DFT results

Task: estimate the DFT-PBEsol result for Zr substituting for Ti in TiCuAl4 in I4/mmm (1 in 4).
Answer: density of states within about 0.4 eV of the Fermi level 0.829 states/eV per atom

Q: What does HISS give for neutral antisite titanium on the silicon sublattice (site 8 of 8) in Zr2Ti5NiSi8 in Pm (32-atom cell)?
A: The density of states within about 0.4 eV of the Fermi level is 0.409 states/eV per atom.

Task: estimate the DFT (LDA) result for a gold-for-magnesium substitution in antifluorite Mg2Pb (1 in 16).
Answer: density of states within about 0.4 eV of the Fermi level 0.189 states/eV per atom

Q: What does TASK give for NbW4S8Se2 in Cm?
A: The density of states within about 0.4 eV of the Fermi level is 0.224 states/eV per atom.

Task: estimate the DFT-PBEsol result for Cu4Zn3 in R-3.
Answer: density of states within about 0.4 eV of the Fermi level 0.260 states/eV per atom

Task: estimate the TM result for NbW2Mo5 in I4/mmm.
Answer: density of states within about 0.4 eV of the Fermi level 0.490 states/eV per atom

Task: estimate the TM result for Ta4W3 in R-3m.
Answer: density of states within about 0.4 eV of the Fermi level 0.817 states/eV per atom

Q: What does r²SCAN+rVV10 give for a neutral Ga vacancy (next to 2 Ga and 6 Mn) in Mn6Ga5 in P63/mmc (44-atom cell)?
A: The density of states within about 0.4 eV of the Fermi level is 0.593 states/eV per atom, the spin polarisation near the Fermi level is -40.64 % and the largest spin moment on one atom is 3.752 μB.

Q: What does DFT-PBEsol give for a silver-for-palladium substitution (site 2 of 3) in Sr2Pd4CuGe3 in C222 (1 in 12)?
A: The density of states within about 0.4 eV of the Fermi level is 0.512 states/eV per atom.

Task: estimate the DFT-PBEsol result for TiCr2Mn in F-43m.
Answer: density of states within about 0.4 eV of the Fermi level 0.718 states/eV per atom

Task: estimate the vdW-DF-cx result for a gold-for-platinum substitution (site 2 of 5) in V3FePt12 in P4/mmm (8.33% Au).
Answer: density of states within about 0.4 eV of the Fermi level 1.117 states/eV per atom, spin polarisation near the Fermi level 22.03 %, net spin moment of the cell 7.678 μB and largest spin moment on one atom 3.187 μB

Q: What does DFT-PBEsol give for Hf substituting for Cr in C15 NbCr2 in Fd-3m (6.25% Hf)?
A: The density of states within about 0.4 eV of the Fermi level is 1.006 states/eV per atom.

Task: estimate the DFT-HSE06 result for HfMoCN in P31m.
Answer: density of states within about 0.4 eV of the Fermi level 0.329 states/eV per atom, shear modulus (Hill average) 122.1 GPa, Young's modulus (Hill average) 317.6 GPa, elastic constant C11 402.6 GPa, elastic constant C12 223.8 GPa and elastic constant C13 146.7 GPa

Q: What does DFT-HSE06 give for La3IrIn3Sn2 in P-62m?
A: The density of states within about 0.4 eV of the Fermi level is 0.262 states/eV per atom, the shear modulus (Hill average) is 48.80 GPa, the Young's modulus (Hill average) is 119.2 GPa, the elastic constant C11 is 121.0 GPa, the elastic constant C12 is 38.74 GPa and the elastic constant C13 is 47.34 GPa.

Q: What does vdW-DF-cx give for an iron-for-cobalt substitution (site 3 of 3) in Co3Ni5Cu2 in P3m1 (16.7% Fe)?
A: The density of states within about 0.4 eV of the Fermi level is 1.104 states/eV per atom, the spin polarisation near the Fermi level is -63.63 %, the net spin moment of the cell is 16.95 μB and the largest spin moment on one atom is 2.341 μB.

Task: estimate the SCAN result for Pt3Te2Se in R32.
Answer: density of states within about 0.4 eV of the Fermi level 0.538 states/eV per atom

Task: estimate the DFT-HSE06 result for AuCu3-type UPb3 in Pm-3m (remark: not the ground state).
Answer: density of states within about 0.4 eV of the Fermi level 0.503 states/eV per atom, spin polarisation near the Fermi level 4.36 % and largest spin moment on one atom 2.712 μB
Experiment gives it an ordered moment of 1.7 μB (for U, roughly).

Q: What does OFR2 give for Ag substituting for Al in V2AlC MAX phase in P63/mmc (1 in 8)?
A: The density of states within about 0.4 eV of the Fermi level is 0.594 states/eV per atom.

Q: What does DFT-PBEsol give for Se substituting for S (4-fold site) in MgTi4S8 in R-3m (12.5% Se)?
A: The density of states within about 0.4 eV of the Fermi level is 0.457 states/eV per atom.

Q: What does BEEF-vdW give for a chromium-for-molybdenum substitution in ScMoNi6 in Pmm2 (1 in 4)?
A: The density of states within about 0.4 eV of the Fermi level is 0.907 states/eV per atom, the spin polarisation near the Fermi level is 6.17 %, the net spin moment of the cell is 2.548 μB and the largest spin moment on one atom is 2.120 μB.

Q: What does DFT-PBEsol give for Zn3Ta2NbF18 in Immm (remark: doubtful: the average over energy may be far from the value at the Fermi level itself, and can even change the other way)?
A: The density of states within about 0.4 eV of the Fermi level is 1.014 states/eV per atom.

Task: estimate the r²SCAN+rVV10 result for a neutral Nb vacancy (site 3 of 5) in Nb14FePt in P4/mmm (32-atom cell).
Answer: density of states within about 0.4 eV of the Fermi level 0.789 states/eV per atom

Task: estimate the r²SCAN+rVV10 result for a neutral vanadium interstitial in Mo2VSe6 in Cm (27-atom cell).
Answer: density of states within about 0.4 eV of the Fermi level 0.142 states/eV per atom, spin polarisation near the Fermi level 39.76 %, net spin moment of the cell 2.045 μB and largest spin moment on one atom 2.189 μB

Q: What does vdW-DF2 give for Sr2PdZn in R3m?
A: The density of states within about 0.4 eV of the Fermi level is 0.651 states/eV per atom.